Zn<sub>3</sub>SeTe<sub>2</sub> in #119
functional: LDA
softest optical mode frequency at q = 0 (negative if unstable): 52.45 cm^-1

MgGeO3 in C2/m, -3% biaxial strain in the (001) plane
functional: GGA-PBEsol
cell volume per atom: 9.8 Å³/atom
expt.: unstrained MgGeO3 (C2/c): volume 10.88 Å³/atom (293 K, diffraction)

Na2CuF4 in P21/c, +1.5% biaxial strain in the (100) plane
functional: GGA-PBE
maximum spin magnetic moment on a single atom: 0.714 Bohr magnetons

fluorite hafnia
functional: GGA-PBE
energy difference ΔE with respect to the P21/c phase: 90.42 meV per atom

BaCaZr2O6 in P4/mmm
functional: RPBE
remark: doubtful: it includes the strain energy of another functional's geometry
energy difference ΔE with respect to the Amm2 phase: 16.38 meV per atom

PbCaHf<sub>2</sub>O<sub>6</sub> in #123
functional: PET-MAD-S 1.6 (machine-learned potential)
cell volume per atom: 13.8 Å³/atom

ZrMoCN in #156, -3% uniaxial strain along [0001]
functional: LDA
density of states N(E) averaged over approximately E<sub>F</sub> ± 0.2 eV: 0.680 states/eV per atom
average Fermi velocity: 3.140 10⁵ m/s
stress along the uniaxial loading direction (positive for tension): -9.155 GPa

In<sub>2</sub>S<sub>2</sub>Se in #164
functional: PBE+D3(BJ)
softest optical mode frequency at q = 0 (negative if unstable): -125.4 cm^-1

Cd<sub>3</sub>Br<sub>4</sub>Cl<sub>2</sub> in #2, -3.6% biaxial strain in the (100) plane, other dimensions held
functional: r²SCAN
remark: doubtful
orientationally averaged effective hole mass (harmonic average): 1.141 m0

MgSnO<sub>2</sub> in #74, +1% uniaxial strain along [010]
functional: PBE+D3(BJ)
longest O–X distance (X = first-shell neighbor): 2.227 Å
average lateral strain: -0.299 %

Ba<sub>3</sub>SrTa<sub>2</sub>O<sub>9</sub> in #164
functional: HSEsol
computed E<sub>g</sub> (direct): 5.056 eV

Ge3Si5 in Amm2
functional: SevenNet-0 (machine-learned potential)
cell volume per atom: 21.5 Å³/atom

Al3NPAs in P3m1, -1.6% biaxial strain in the (0001) plane
functional: GGA-PBEsol
strain perpendicular to the (0001) plane: 1.065 %

4H-germanium in #194, +3% biaxial strain in the (0001) plane
functional: GFN1-xTB (tight binding)
energy relative to the unstrained structure: 17.12 meV per atom
mean biaxial stress (tension positive): 3.429 GPa

YAuO<sub>2</sub> in #194, +1.5% biaxial strain in the (0001) plane
functional: HSE06@PBE
computed energy gap: 3.54 eV

Mn<sub>2</sub>FePt in #123, on the lattice of Mn2FeNi
functional: PBE+rVV10L
magnetic moment: 1.79 μB/atom

YNbO<sub>4</sub> (yttrium niobate) in #13
functional: SevenNet-l3i5 (machine-learned potential)
cell volume per atom: 12.7 Å³/atom
expt.: YNbO4 (C2/c): volume 12.22 Å³/atom (diffraction)

NaInClI in #123, on the lattice of NaAgClI
functional: GGA-PBEsol
avg. NN distance r<sub>NN</sub>: 2.891 Å
average nearest-neighbor distance at the 6-coordinate In site: 2.953 Å

zinc-blende aluminium phosphide
functional: HSE06@PBE
computed energy gap: 2.35 eV
expt.: band gap 2.5 eV (sphalerite, 298 K)

Pb<sub>3</sub>HfSnO<sub>7</sub> in #107
functional: GGA-PBEsol
mass density: 9.696 g/cm3
avg. NN distance r<sub>NN</sub>: 2.154 Å
lattice constant a: 4.085 Å
unit-cell parameter c: 21.16 Å
average distance from the Pb site to the atoms in its nearest-neighbour shell: 2.827 Å

WSSe, sheet, +0.75% biaxial strain in its plane
functional: HSE
remark: doubtful
ionization potential (IP): 6.15 eV

ScGaAl<sub>2</sub>N<sub>4</sub> in #6, +3% biaxial strain in the (010) plane
functional: r²SCAN
remark: without LO-TO splitting
maximum zone-center phonon frequency (no LO-TO splitting): 706 cm^-1

ordered PdGe<sub>0.25</sub>Si<sub>0.75</sub> in #146
functional: LAK
remark: doubtful: it includes the strain energy of another functional's geometry
ΔH<sub>f</sub>: -0.13 eV atom⁻¹

PtCoO2 in R-3m
functional: PET-OMat-S (machine-learned potential)
cell volume per atom: 10.5 Å³/atom

FeCo<sub>2</sub>Te<sub>4</sub> in #12
functional: PET-OMat-S (machine-learned potential)
remark: without LO-TO splitting
maximum zone-center phonon frequency (no LO-TO splitting): 219 cm^-1

MnI<sub>2</sub> (manganese iodide) in #12
functional: LDA
cell volume per atom: 30.9 Å³/atom

1T-vanadium diselenide, on the lattice of PtSe2
functional: LDA (VWN)
density of states N(E) averaged over approximately E<sub>F</sub> ± 0.2 eV: 1.141 states/eV per atom
average Fermi velocity: 2.017 10⁵ m/s
DOS spin polarization near E<sub>F</sub>: 78.15 %
maximum spin magnetic moment on a single atom: 1.256 Bohr magnetons

WMo2ReS8 in P3m1, +1% biaxial strain in the (0001) plane, other dimensions held
functional: GGA-PBE
magnetic moment: 0.04 μB/atom

SrBi2TiO6 in R32
functional: LAK
computed energy gap: 0.90 eV

ilmenite cadmium titanium oxide in #148
functional: r²SCAN
cell volume per atom: 11.8 Å³/atom
expt.: volume 11.85 Å³/atom (diffraction)

Sn<sub>3</sub>SeTe<sub>2</sub> in #164, at 1 GPa
functional: CHGNet 0.3.0 (machine-learned potential)
cell volume per atom: 30.2 Å³/atom

RbSr<sub>2</sub>AsI<sub>2</sub> in #187
functional: GGA-PBE
B<sub>0</sub>: 21 GPa